compound	space group	method	atomic volume [Å³ per atom]	lab value
ScAuGe	P6_3mc, hexagonal	DFT (PBEsol)	18.2	volume = 18.34 Å³/atom (diffraction)
yttrium nickel borocarbide (YNi2B2C)	I4/mmm, tetragonal	r2SCAN meta-GGA	10.7	-
BaCu2P2	I4/mmm, tetragonal	rev-vdW-DF2	17.9	-
Cs2Ta3TcO12	R3m, rhombohedral	BEEF-vdW	16.6	-
CsLiSn2O3	R-3c	r2SCAN+rVV10	21.8	-
Ba2Cu2I	P-6m2, hexagonal	r2SCAN meta-GGA	32.8	-
ordered BiI0.5Br0.5	C2/m, monoclinic	r2SCAN+D3	37.5	-
NaTiO(PO4)	C2/c	r2SCAN meta-GGA	11.2	-
LiSb	P4/mmm	r2SCAN+rVV10	21.3	-
antimony sulfochloride (SbSCl)	P4/nmm, tetragonal	r2SCAN+D4	26.9	-
Li2PtF	R-3m, rhombohedral	r2SCAN meta-GGA	10.9	-
BaAg2Zn	P4mm	r2SCAN meta-GGA	26.7	-
Li2RhP2	Cmc21	r2SCAN meta-GGA	14.7	-
Pd6Pt9P2	R-3	r2SCAN meta-GGA	15.3	-
Li2ZnGeTe4	I-4, tetragonal	r2SCAN meta-GGA	30.0	-
Zr4C2S3	R3m, rhombohedral	r2SCAN meta-GGA	17.4	-